First-principles data

AuS3Br (P1) | r2SCAN+rVV10 | mean atomic volume: 26 Å3/atom
Fr2S2O6 (P63mc) | r2SCAN | mean atomic volume: 21 Å3/atom
gadolinium disilicide (GdSi2) (I41/amd) | r2SCAN | mean atomic volume: 19 Å3/atom
thallium calcium chloride (Tl2CaCl4) (Pbca) | r2SCAN+rVV10 | mean atomic volume: 31 Å3/atom
K2Ca4Si8O21 (P-1) | r2SCAN | mean atomic volume: 14 Å3/atom [expt.: volume 13.75 Å³/atom (298 K, diffraction)]
RuSeS (P213) | r2SCAN | mean atomic volume: 16 Å3/atom
Na4WO5 (P-1) | r2SCAN | mean atomic volume: 12 Å3/atom
intermetallic Y2MgIr2 (C2/c) | r2SCAN | mean atomic volume: 21 Å3/atom